## orthorhombic LaRhSb (space group #62)
r2SCAN results
bulk modulus: 98 GPa

## cubic ScRh3 (space group #221)
PBE results
bulk modulus: 188 GPa

## hexagonal HfCo6BP3 (space group #187)
r2SCAN results
bulk modulus: 244 GPa

## orthorhombic ReMnB (space group #62), nonmagnetic calculation
PBE results
bulk modulus: 339 GPa

## hexagonal GdMgGa (space group #189)
r2SCAN results
bulk modulus: 62 GPa

## tetragonal RbTl3Te4 (space group #97)
r2SCAN+rVV10 results
bulk modulus: 23 GPa

## orthorhombic perovskite CaMnO3
r2SCAN+U results
bulk modulus: 194 GPa
observed: bulk modulus = 171 GPa (orthorhombic perovskite, powder, angle-dispersive XRD under pressure)

## orthorhombic WReCo2B2 (space group #26)
r2SCAN results
bulk modulus: 365 GPa

## Hf3Os2Ir (space group P-3m1)
r2SCAN results
bulk modulus: 225 GPa

## tetragonal NaLaO2 (space group #141)
r2SCAN results
bulk modulus: 87 GPa

## orthorhombic GdRh2S (space group #63)
r2SCAN results
bulk modulus: 108 GPa

## K2HgSnTe4 (space group I-42m)
r2SCAN+rVV10 results
bulk modulus: 21 GPa

## Hf3B4As (space group P-6m2)
r2SCAN results
bulk modulus: 215 GPa

## tetragonal Pt2CoGa (space group #123)
r2SCAN results
bulk modulus: 206 GPa

## hexagonal Ba2NiGe3 (space group #191)
r2SCAN results
bulk modulus: 54 GPa

## tetragonal ScZrAs2 (space group #123)
r2SCAN results
bulk modulus: 110 GPa